Computed values

Compound & Symmetry & experiment & Functional & Remark & Energy of formation [eV per atom] \\
\hline
VSb2 & I4/mcm & - & MACE-MPA-0 (machine-learned potential) & - & -0.09 \\
ordered Al₀.₇₅In₀.₂₅ & Pm3̄m, #221 & - & PBE & - & 0.15 \\
WTiC & Cmmm & - & PBEsol & - & -0.43 \\
NaNCO & R3m & formation enthalpy -405 kJ/mol (298.15 K, critically evaluated thermochemical data) & PBEsol & - & -0.97 \\
BaV2H2 & P-3m1 & - & LAK & doubtful: it includes the strain energy of another functional's geometry & 0.54 \\
PdPtSn2 & P-3m1 & - & PET-OMat-S (machine-learned potential) & - & -0.56 \\
Al3BP4 & P-43m & - & PET-OMAD-S (machine-learned potential) & - & -0.39 \\
calcium nickel phosphide CaNi₂P₂ & I4/mmm, #139 & - & LDA & doubtful: it includes the strain energy of another functional's geometry & -0.94 \\
hafnium tungsten molybdenum carbide HfWMoC₂ & R3m, #160 & - & PET-MAD-S 1.6 (machine-learned potential) & - & -0.29 \\
BGaInP₃ & P3m1, #156 & - & PBEsol & - & -0.03 \\
Nb-W compound NbW₂ & P3̄m1, #164 & - & PET-OMat-S (machine-learned potential) & - & -0.05 \\
beryllium mercury sulfide BeHgS₂ & P3m1, #156 & - & PET-MAD-S 1.6 (machine-learned potential) & - & -0.60 \\
V-Fe-Al compound VFe₂Al & Fm3̄m, #225 & - & PBEsol & - & -0.48 \\
CPZr₂ & P3̄m1, #164 & - & LDA & - & -1.05 \\
magnesium beryllium selenide MgBeSe₂ & P3m1, #156 & - & MS2 & - & -1.04 \\
NaAsCO & R3m & - & vdW-DF-C09 & doubtful: it relaxed to a cell whose proportions differ from the given one's by over 8% & -0.35 \\
PbTiS3 & P4mm & - & r2SCAN & - & -1.06 \\
Au-In-Sn compound Au₂InSn & P6̄m2, #187 & - & PBEsol & - & -0.23 \\
B3N2Sb & I-4m2 & - & LDA & doubtful: it includes the strain energy of another functional's geometry & -0.17 \\
zirconium tungsten nitride ZrWN & P3m1, #156 & - & MACE-MPA-0 (machine-learned potential) & - & -0.67 \\
ordered Ta₁.₅Nb₀.₅C & P3m1, #156 & - & RPBE & - & -0.63 \\
C₂NbSi & R3m, #160 & - & r2SCAN & - & 0.02 \\
scandium gallium aluminum nitride ScGaAl₂N₄ & P4mm, #99 & - & PBE & - & -0.99 \\
BGaP₂ & P4̄m2, #115 & - & LDA & - & -0.19 \\
magnesium indium aluminum oxide MgInAlO₄ & R3m, #160 & - & r2SCAN & doubtful: it includes the strain energy of another functional's geometry & -2.72 \\
MoPt2-type Pt₂V & - & formation enthalpy -111.6 kJ/mol, or -0.3856 eV/atom (direct synthesis calorimetry at 1473 K) & LDA & - & -0.57 \\
Ca-Zn compound CaZn₅ & P6/mmm, #191 & formation enthalpy -33 kcal/mol (hexagonal, 298 K) & LDA & - & -0.25 \\
ordered Hf₀.₂₅Zr₀.₇₅N & P4/mmm, #123 & - & SevenNet-0 (machine-learned potential) & - & -1.73 \\
GaBPSb & P3m1 & - & PBEsol & - & -0.01 \\
C₂SiTi & P3m1, #156 & - & PET-MAD-S 1.6 (machine-learned potential) & - & -0.28 \\
C₂Ca-I & I4/mmm, #139 & formation enthalpy -62.7 kJ/mol, or -0.217 eV/atom (298 K) & r²SCAN+rVV10 & - & -0.19 \\
fluorite-type O₂Sn & - & O2Sn (P42/mnm): formation enthalpy -579 kJ/mol (298 K) & PBEsol & - & -1.56 \\